Calculated properties

With B3LYP, we obtain for C15 LuIr$_{2}$ a lattice parameter a of 7.555 Å. Measurements on it find a = 7.453 Å (diffraction).

Calculations on trirutile CoTa$_{2}$O$_{6}$ with r2SCANh yield a local spin moment on Co of 2.62 μ_B.